(NH4)4(CO3)(HCO3)2·H2O (Fmm2): theory against experiment

### Volume
| source | value | notes |
|---|---|---|
| lab | 8.10 Å³/atom | diffraction |
| rVV10 | 8.041 Å³/atom | calculated |
| r2SCAN+D3(BJ)-ATM | 7.826 Å³/atom | calculated |
| HSE06+D3(BJ) | 7.961 Å³/atom | calculated |
| PET-OMat-S+D3(BJ) (machine-learned potential) | 7.97 Å³/atom | calculated |
| r2SCAN+D3(BJ) | 7.793 Å³/atom | calculated |
| r2SCAN+rVV10 | 7.74 Å³/atom | calculated |
| SevenNet-l3i5+D3(BJ) (machine-learned potential) | 7.922 Å³/atom | calculated |